[LDA] NiAg [P-6m2]: computed bandgap energy = 0.00 eV
[PBEsol] wurtzite AlAs [P63mc]: computed bandgap energy = 1.65 eV [experiment: AlAs (F-43m): band gap = 2.16 eV (298 K)]
[PBE0@PBE] MoSeTe [P-3m1], sheet, 4 monolayers: computed bandgap energy = 1.49 eV
[HSE06@PBE] Ge2N2O [Cmc21], (010) surface, 11.6 Å film: computed bandgap energy = 3.06 eV
[LDA] boron nitride (BN) [P-6m2], sheet, 5 monolayers: computed bandgap energy = 4.23 eV [experiment: BN (P-6m2): optical gap = 5.83 eV (film, 1 layer, UV-vis absorption)]
[HSE06] ordered SnPb3Se2.5Te0.5S [Pm]: computed bandgap energy = 0.41 eV
[HSE06+D3(BJ)] antimony(III) telluride (Sb2Te3) [R-3m], sheet, 2 monolayers: computed bandgap energy = 0.63 eV [experiment: bulk Sb2Te3 (R-3m): band gap = 0.3 eV (300 K)]
[HSEsol] (11-20)-oriented PbCdSeTe surface [R3m], 6.4 Å thick layer: computed bandgap energy = 2.23 eV
[PBE] (11-20)-oriented CoCuSn surface [P6_3/mmc], 6.4 Å thick layer: computed bandgap energy = 0.00 eV
[LDA] 1T-nickel ditelluride: computed bandgap energy = 0.00 eV [experiment: band gap = 0 eV (a metal, no gap)]
[WC] Ni2GeSi [P21/m], (010) surface, 6.9 Å film: computed bandgap energy = 0.00 eV
[PBE] tantalum (Ta) [Im-3m], (110) slab, 9.4 Å thick layer: computed bandgap energy = 0.00 eV [experiment: bulk Ta (Im-3m): band gap = 0 eV (a metal, no gap)]
[optB88-vdW] WMoSe4 [Pmma]: computed bandgap energy = 0.86 eV [experiment: Mo0.5W0.5Se2 (monolayer, P63/mmc): optical gap = 1.57 eV (monolayer, 300 K, photoluminescence)]
[PBEsol] SnSiGeC3 [Cm]: computed bandgap energy = 0.91 eV
[HSE06] ScBC, (11-20) film, ca. 7 Å thick, outermost scandium exchanged for yttrium: computed bandgap energy = 0.00 eV
[PBEsol] CoSi2, (111) film, about 9 Å thick: computed bandgap energy = 0.00 eV